Simulation summary

Formula & Space group & System & Theory & Remark & Result & experiment \\
\hline
Ta3Ba4LiO12 & Im-3m & - & DFT-HSE06 & - & ΔHf -3.06 eV atom⁻¹ & - \\
In3Cr2Hf3 & Immm & spins alternating (010) planes & DFT-HSE06 & doubtful: it includes the strain energy of another functional's geometry & energy difference ΔE relative to the ferromagnetically initialised solution -483.3 meV per Cr atom & - \\
Al3AgNiPtZr3 & P-6 & - & WC & doubtful: it includes the strain energy of another functional's geometry & ΔHf -0.68 eV atom⁻¹ & - \\
rorisite (CaFCl) & P4/nmm & - & DD-r2SCANH & - & calculated direct band gap 9.265 eV & - \\
Al5Pt2Ti & P2/m & - & DFT-HSE06 & - & Debye temperature from elastic constants 355.8 K & - \\
FePt6Ni & P4/mmm & +2% biaxial strain in the (001) plane & PBEsol+DMFT & - & calculated energy band gap 0.00 eV & - \\
Zr3Ge4 & Cmcm & - & DFT-PBEsol & - & mean density of states in a window of roughly ±0.4 eV centred on EF 0.415 states/eV per atom & - \\
IrMn3 & P6_3/mmc & - & DFT-PBEsol & - & atomic volume 11.3 Å³/atom & - \\
AgCaAsS4 & I-4 & - & MVS & - & calculated energy band gap 2.36 eV & - \\
Ga3Ni4MgCa2 & P-4m2 & - & SevenNet-0 (machine-learned potential) & without LO-TO splitting & maximum zone-center phonon frequency (no LO-TO splitting) 293 cm^-1 & - \\
KCrOsO6 & P312 & - & DFT-r2SCAN & - & length of lattice vector a 5.119 Å; c 5.841 Å; density 4.726 g cm⁻³; ⟨dNN⟩ 1.976 Å & - \\
HgMg5S4Se2 & P3m1 & - & DFT-HSE06 & - & calculated energy band gap 2.24 eV & - \\
Mo2GaC & P-6m2 & +0.75% shear strain between [1-100] and [11-20] & DFT-PBEsol & - & calculated energy band gap 0.00 eV & unstrained Mo2GaC (MAX phase, P63/mmc): band gap = 0 eV (a metal, no gap) \\
ordered LiTaSe1.5S0.5 & P3m1 & - & DFT-HSE06 & - & atomic volume 17.1 Å³/atom & - \\
MoZrTi2Se8 & P2/m & - & HSEsol & - & highest spin magnetic moment among all atomic sites 1.464 μB & - \\
IrRu2O6 & P-3m1 & +1.6% biaxial strain in the (0001) plane, other dimensions held & HSEsol+SOC & - & mean density of states in a window of roughly ±0.2 eV centred on EF 0.236 states/eV per atom & - \\
GaSr4Si3 & Pmm2 & -1% uniaxial strain along [001] & DFT-r2SCAN & - & mean density of states in a window of roughly ±0.2 eV centred on EF 0.263 states/eV per atom; E(ε) − E(0) 0.660 meV per atom; σ_uniaxial (tensile > 0) -0.699 GPa & - \\
TiFe2NiO6 & R3 & - & PET-OMat-S (machine-learned potential) & - & stiffness matrix element C44 80.04 GPa; ν (Hill average) 0.304; longitudinal sound speed in the polycrystalline material 7.649 km s⁻¹; aggregate shear-wave velocity VS 4.055 km s⁻¹; Debye temperature from elastic constants 616.8 K & - \\
Ba2KO6I & R-3 & - & HSE12s & doubtful: the cell's symmetry or starting geometry may have kept it from a lower structure & calculated direct band gap 5.555 eV & - \\
C8H6Cl2N2 & Pca21 & - & r2SCAN+D3(BJ) & - & calculated direct band gap 3.411 eV & optical gap = 3.8 eV (single crystal, along b, 294 K, polarized transmittance) \\
ordered Si2.5Ge1.5C & Cm & at 6 GPa & DFT (LDA) & - & mean density of states in a window of roughly ±0.2 eV centred on EF 0.072 states/eV per atom & - \\
CsAs4N3O6 & P6/mmm & - & rev-vdW-DF2 & - & k at 193 nm 1.472 & - \\
Al3Ga3As2Sb4 & P3m1 & -2.4% biaxial strain in the (10-10) plane, other dimensions held & optPBE-vdW & - & E(ε) − E(0) 13.27 meV per atom; mean biaxial stress (tension positive) -3.250 GPa & - \\
Sn4CuAg4Au & Pm & -0.5% biaxial strain in the (100) plane & DFT-PBEsol & - & longest Ag–X distance (X = first-shell neighbor) 3.497 Å; strain perpendicular to the (100) plane 0.895 % & - \\
Au5Fe & Cmmm & - & DFT-PBEsol & not the ground state & atomic volume 16.3 Å³/atom & - \\
ZnCaO2 & Pmmn & -1.2% biaxial strain in the (001) plane & DFT-PBEsol & - & atomic volume 11.4 Å³/atom & - \\
TaPd6Al & P4/mmm & -1% uniaxial strain along [001] & DFT-PBEsol & - & mean density of states in a window of roughly ±0.2 eV centred on EF 0.127 states/eV per atom; E(ε) − E(0) 0.910 meV per atom; σ_uniaxial (tensile > 0) -1.885 GPa & - \\
FeMn5Pt6 & C2/m & - & DFT-r2SCAN & not the ground state & magnetic moment per atom 2.13 μB per atom & - \\
Mg2SiS4 & P-3m1 & -2% uniaxial strain along [11-20] & DFT-HSE06 & - & strain averaged over the two transverse directions 0.614 % & - \\
Al5In2P3As4 & R3m & - & MACE-MPA-0+D3(BJ) (machine-learned potential) & - & atomic volume 23.1 Å³/atom & - \\
C4H10 & P2_1/c & at 3 GPa & HSE06+D3 & - & calculated direct band gap 9.050 eV & - \\
CoFeTi2 & P4/mmm & on the lattice of Ti2FeIr & PBEsol+DMFT & - & largest paramagnetic-state d-shell local moment at long times 0.475 μB; max. instantaneous d moment 1.727 μB; effective mass enhancement 1.648 & - \\